Computed values

platinum diselenide (PtSe2), 2D sheet, uniaxial strain of +4% in the sheet plane, transverse to the shortest primitive vector, no Poisson relaxation
functional: GGA-PBEsol
energy relative to the unstrained cell: 14.10 meV/atom
uniaxial stress, positive in tension: 2.884 N/m

titanium dioxide (TiO2) (space group P6_222)
functional: r²SCAN
volume: 20 Å³/atom
experiment: TiO2 (P42/mnm): volume 10.41 Å³/atom (diffraction)

lithium metasilicate (Li2SiO3) (space group Cmc2_1), biaxial ε∥ = -2.4%, (001) plane
functional: PET-MAD-S 1.6+D3(BJ) (machine-learned potential)
volume: 9 Å³/atom
experiment: unstrained Li2SiO3 (Cmc21): volume 9.83 Å³/atom (298 K, diffraction)

β-Sn3N4 (space group P63/m)
functional: PET-MAD-S 1.6 (machine-learned potential)
bulk modulus: 116 GPa
experiment: Sn3N4 (γ, spinel, Fd-3m): bulk modulus 149 GPa (equation of state)

Cs2CuInI6 (space group Fm-3m)
functional: MACE-MPA-0+D3(BJ) (machine-learned potential)
lowest optical phonon at the zone centre (negative if imaginary): 17.82 cm⁻¹

WC-type NbN (space group P-6m2), -3.6% biaxial strain in the (10-10) plane
functional: PET-OMat-S (machine-learned potential)
remark: without LO-TO splitting
highest zone-center phonon frequency: 615 cm-1

CoNi3Ge2Si2 (space group P4mm)
functional: SevenNet-0 (machine-learned potential)
remark: without LO-TO splitting
highest zone-center phonon frequency: 395 cm-1

AlIn2As3 (space group P3m1)
functional: LDA
calculated band gap: 0.2 eV

V2Re2S7Te (space group P3m1)
functional: PBE+D3(BJ)
calculated band gap: 0.0 eV

ZnGeTi2O6 (space group R3), biaxial ε∥ = -2%, (0001) plane
functional: GGA-PBEsol
hole mass (harmonic mean over directions): 4.249 m_e

ordered Hf0.5Zr0.5O2 (space group Pmmn), under biaxial strain of +1.6% in the (001) plane, other dimensions fixed
functional: LDA
calculated smallest direct gap: 3.940 eV

AlNi6Co (space group P4/mmm), fixed TiNi6Al cell
functional: GGA-PBE
density of states within about 0.2 eV of the Fermi level: 1.202 states/eV per atom
spin polarisation near the Fermi level: -64.20 %
largest spin moment on one atom: 1.889 μB

AlRu2Mo (space group Fm-3m)
functional: optB88-vdW
formation energy: -0.3 eV/atom

HgPbSeTe (space group R3m)
functional: PET-MAD-S 1.6 (machine-learned potential)
elastic constant C11: 60.19 GPa
elastic constant C12: 44.61 GPa
elastic constant C13: 36.23 GPa
elastic constant C33: 68.92 GPa
elastic constant C44: 4.48 GPa

MgBaS2 (space group R-3m)
functional: revPBE
mean electron effective mass: 0.46 m_e

AlZr4N3 (space group P6_3/mmc)
functional: MACE-MPA-0 (machine-learned potential)
bulk modulus: 174 GPa

Ga6InAlSb8 (space group F-43m), under biaxial strain of +3% in the (110) plane, other dimensions fixed
functional: PET-OMat-S (machine-learned potential)
energy relative to the unstrained cell: 16.85 meV/atom
mean in-plane stress, positive in tension: 2.720 GPa

AlScY6N8 (space group C2/m)
functional: PET-MAD-S 1.6+D3(BJ) (machine-learned potential)
shear modulus (Hill average): 109.1 GPa
Young's modulus (Hill average): 267.9 GPa
Poisson's ratio (Hill average): 0.227
longitudinal speed of sound in a polycrystal: 7.451 km/s
transverse speed of sound in a polycrystal: 4.426 km/s
elastic Debye temperature: 614.8 K

Fe3MnB4 (space group Pm), biaxial ε∥ = +2%, (001) plane
functional: LDA
net magnetic moment: 0.6 μB/atom

MoCo3 (space group Pm-3m)
functional: GGA-PBE
volume: 12 Å³/atom
experiment: MoCo3 (P63/mmc): volume 11.69 Å³/atom (diffraction)

SnSi4C3Ge2 (space group P3m1), under 2.5 GPa
functional: RPBE
density of states within about 0.2 eV of the Fermi level: 0.143 states/eV per atom

Pt5Pd2NiSi8 (space group Pm), +1.2% uniaxial strain along [010]
functional: GGA-PBE
density of states within about 0.4 eV of the Fermi level: 0.278 states/eV per atom
energy relative to the unstrained cell: 0.865 meV/atom
uniaxial stress, positive in tension: 1.700 GPa

AgCuAl2 (space group P2/m), -2.4% biaxial strain in the (001) plane
functional: r²SCAN
volume: 15 Å³/atom

Co2Mo (space group Fd-3m)
functional: LDA
net magnetic moment: 0.2 μB/atom

Ni2PdCoFe6 (space group P4mm)
functional: PET-OMat-S (machine-learned potential)
volume: 12 Å³/atom

AsGa2N3 (space group Imm2), fixed InGa2N3 cell
functional: GGA-PBEsol
mean distance to the nearest neighbour: 1.967 Å
mean distance from the As site to its 4 nearest neighbours: 2.166 Å

SnZrSSe3 (space group P3m1), biaxial ε∥ = +2%, (0001) plane
functional: CHGNet 0.3.0+D3(BJ) (machine-learned potential)
energy relative to the unstrained cell: 3.002 meV/atom
mean in-plane stress, positive in tension: 0.979 GPa

gamma-Ge3N4 (space group Fd-3m)
functional: GGA-PBE
lowest optical phonon at the zone centre (negative if imaginary): 142.7 cm⁻¹
mean electronic relative permittivity: 7.063
long-wavelength refractive index (mean over directions): 2.658
birefringence (extraordinary less ordinary index): 0.000
experiment: refractive index 2.4 (Brillouin scattering combined with laser ultrasonics)

Ga8CoZr2 (space group P4/mmm)
functional: GGA-PBE
lattice constant a: 4.146 Å
lattice constant c: 10.73 Å

ordered ZnS0.8Se0.2 (space group R3m)
functional: Stillinger-Weber (force field)
volume: 20 Å³/atom

h-scandium nitride
functional: RPBE
formation energy: -1.9 eV/atom
experiment: ScN (Fm-3m): formation enthalpy -68 kcal/mol (298 K)

chalcopyrite SnCdSb2, biaxial ε∥ = -0.75%, (001) plane
functional: r²SCAN
energy relative to the unstrained cell: 0.762 meV/atom
mean in-plane stress, positive in tension: -0.408 GPa